First-principles data

PBEsol gives Ga₂SiS [I-42d, No. 122] a volume per atom of 21.7 Å^3/atom.
PBEsol gives TiNbCu₂ [P4/mmm, No. 123] a minimum optical phonon frequency ω_min at the Γ point (imaginary modes negative) of 89.49 cm^-1, an ab-plane electron-phonon resistivity at room temperature of 18.08 uOhm cm, a phonon resistivity ρ_ph parallel to c at room temperature of 26.66 uOhm cm, an EPC constant λ of 0.797 and an electronic mean free path ℓ at room temperature of 3.714 nm.
PBEsol predicts that magnesium selenide [Cmc2₁, No. 36] has a K_0 of 48 GPa. Measurements on MgSe (Fm-3m) find a bulk modulus of 62.8 GPa (powder, energy-dispersive X-ray diffraction under pressure).
PBEsol predicts that In₂Al₃N₄Sb [Cm, No. 8] (remark: without LO-TO splitting) has a highest-frequency Γ mode without LO–TO splitting of 692 cm^-1.
r2SCAN gives Y₂Au₂Al [Cmmm, No. 65] a DOS within ~0.2 eV of E_F of 0.541 states/eV per atom.
r2SCAN predicts that Ba2GeTe5 [Cm] has a volume per atom of 38.9 Å^3/atom.
PBEsol predicts that AuIn [Pnma, No. 62] has an E_form of -0.22 eV/atom. Experimentally, AuIn (phase not stated) has a formation enthalpy of -10.8 kcal/mol (298.15 K).
r2SCAN gives Al₂TeSe₄ [I4/m, No. 87] ((001) plane strained biaxially by +1%) a volume per atom of 27.3 Å^3/atom.
r²SCAN+D3(BJ)+SOC gives PtRhB₂ [I-4m2, No. 119] (pressure: 1.5 GPa) a volume per atom of 13.1 Å^3/atom.
PBEsol predicts that WAu2Ag [P4/mmm] (remark: without LO-TO splitting) has a highest-frequency Γ mode without LO–TO splitting of 170 cm^-1.
PET-OMat-S (machine-learned potential) predicts that Zn₂AlNO₂ [Cmc2₁, No. 36] has a Voigt–Reuss–Hill shear modulus of 61.31 GPa, a VRH-averaged elastic modulus E of 161.0 GPa, a Poisson's ratio from the Hill-averaged bulk and shear moduli of 0.313, a polycrystalline longitudinal elastic wave velocity v_l of 6.843 km s⁻¹, a transverse wave speed c_T in a polycrystalline solid of 3.570 km s⁻¹ and a Debye temperature from elastic constants of 523.5 K.
HSE06 predicts that AgIn₂ [P4/mmm, No. 123] (remark: doubtful) has an avg. Fermi velocity v_F of 12.44 10⁵ m/s.